rhombohedral La$_{2}$Fe$_{3}$Co$_{4}$ [R$\bar{3}$m]; PBE; V/N: 15.7 Å³ per atom
tetragonal UTeSe [P4/nmm]; PBE; V/N: 26.2 Å³ per atom
monoclinic Cs$_{2}$Au$_{2}$ZnAs$_{2}$ [C2/m]; r2SCAN; V/N: 37.9 Å³ per atom
monoclinic PbCo(SeO$_{3}$)$_{2}$ [P2$_{1}$]; r2SCAN+U; V/N: 14.0 Å³ per atom [experimental value: PbCo(SeO3)2 (Pnma): volume 13.92 Å³/atom (293 K, diffraction)]
tetragonal LuU$_{4}$O$_{4}$S$_{5}$ [I4/mmm]; r2SCAN; V/N: 18.0 Å³ per atom [experimental value: volume 17.65 Å³/atom (diffraction)]
cubic Ni$_{3}$Al$_{7}$ [Im$\bar{3}$m]; PBE; V/N: 14.8 Å³ per atom
orthorhombic barium metasilicate [P2$_{1}$2$_{1}$2$_{1}$]; PBE; V/N: 16.6 Å³ per atom
hexagonal ThNiP [P$\bar{6}$m2]; r2SCAN; V/N: 18.4 Å³ per atom
chalcopyrite copper aluminium disulphide; HSE06; V/N: 18.7 Å³ per atom [experimental value: volume 18.57 Å³/atom (diffraction)]
orthorhombic K$_{2}$MnSe$_{2}$ [Ibam]; HSE06; V/N: 30.8 Å³ per atom [experimental value: volume 30.44 Å³/atom (diffraction)]
hexagonal Co$_{3}$Sn$_{2}$Ge [P6/mmm]; r2SCAN; V/N: 16.2 Å³ per atom
MgNb2N4 [Pm]; r2SCAN; V/N: 12.2 Å³ per atom
orthorhombic Ti$_{2}$TaCo$_{6}$Ge$_{3}$ [Immm]; r2SCAN; V/N: 12.5 Å³ per atom
tetragonal lead monoselenide [I4/m]; r2SCAN; V/N: 34.4 Å³ per atom [experimental value: PbSe (Fm-3m): volume 28.67 Å³/atom (298 K, diffraction)]
orthorhombic Mn$_{2}$SnSe$_{4}$ [Cmmm]; r2SCAN+rVV10; V/N: 22.6 Å³ per atom
tetragonal CaLa$_{2}$Cu$_{2}$O$_{6}$ [I4mm]; r2SCAN; V/N: 13.1 Å³ per atom
orthorhombic K$_{2}$Cd$_{3}$As$_{4}$ [Ibam]; r2SCAN+rVV10; V/N: 26.7 Å³ per atom
rhombohedral Bi$_{2}$Ge$_{2}$SbTe$_{5}$ [R$\bar{3}$m]; r2SCAN+D4; V/N: 31.2 Å³ per atom
Cs2CrI4Br [I4mm]; r2SCAN+U; V/N: 46.7 Å³ per atom
triclinic Na$_{4}$MoO$_{5}$ [P$\bar{1}$]; PBE; V/N: 12.6 Å³ per atom
cubic tricesium bismuthide [Fm$\bar{3}$m]; r2SCAN; V/N: 51.4 Å³ per atom
monoclinic Y$_{2}$MgB$_{4}$O$_{10}$ [P2$_{1}$/c]; r2SCAN; V/N: 9.0 Å³ per atom
tetragonal Ba$_{2}$CaMn$_{2}$Bi$_{2}$O$_{2}$ [I4/mmm]; r2SCAN; V/N: 24.2 Å³ per atom
double perovskite Ba2ScTaO6 [Fm-3m]; HSE06; V/N: 13.9 Å³ per atom
Hf3Mn2 [I4/mmm]; r2SCAN; V/N: 19.0 Å³ per atom
RbLi2AlF6 [R-3]; r2SCAN; V/N: 13.8 Å³ per atom
NdSb4Te4 [P-3m1]; r2SCAN+rVV10; V/N: 32.9 Å³ per atom
tetragonal sodium manganate(VII) [I4$_{1}$/a]; PBE; V/N: 14.0 Å³ per atom
BaZr(AsO4)2 [P-3m1]; r2SCAN; V/N: 16.4 Å³ per atom
NaTl2BiF6 [R-3]; r2SCAN+rVV10; V/N: 17.4 Å³ per atom
Tm3Lu4Ir2S2 [Imm2]; PBE; V/N: 22.7 Å³ per atom
monoclinic LuY$_{3}$W$_{2}$O$_{12}$ [P2/c]; r2SCANh; V/N: 12.2 Å³ per atom